Calculated properties

V2MoO8 in Cmm2 by PET-OMAD-S (machine-learned potential) → volume per atom 13 Å³ per atom [experimental value: volume 13.18 Å³/atom (diffraction)]
C12H4Br4O2 in P21/c, at a pressure of 2 GPa by rVV10 (remark: without LO-TO splitting) → highest-frequency Γ mode without LO–TO splitting 3146 cm-1
TaW3Se8 in P-6m2, +2% strain along [11-20], no Poisson relaxation by r²SCAN+D3(BJ) → D(E) averaged from about 0.4 eV below to about 0.4 eV above E_F 0.198 states/eV per atom, strain energy per atom 4.649 meV/atom, longitudinal stress in uniaxial tension (+) or compression (−) 3.602 GPa
La2GeBr2 in R-3m by DD-r²SCANH → theoretical direct band gap 1.115 eV